Computed values

[DFT-PBEsol] EuMg2Sb2 [P-3m1]: spin contribution to the Eu magnetic moment = 6.83 Bohr magnetons
[optB88-vdW] perovskite neodymium scandate (remark: 4f levels left out): computed electronic band gap = 4.3 eV; vs observed: NdScO3 (Pnma): band gap = 5.52 eV (film, ellipsometry)
[BLYP] spinel CdCr2O4 [Fd-3m] (remark: without LO-TO splitting): highest-frequency Γ mode without LO–TO splitting = 631 cm-1; vs observed: highest zone-centre phonon = 647 cm⁻¹ (cubic spinel, single crystal, 290 K, Raman scattering)
[BEEF-vdW, with its ensemble's spread] Magnéli phase tetratitanium heptoxide: heat of formation = -3.0 eV/atom; vs observed: formation enthalpy = -3404.5 kJ/mol (single crystal, 298.15 K, 3rd law equilibria)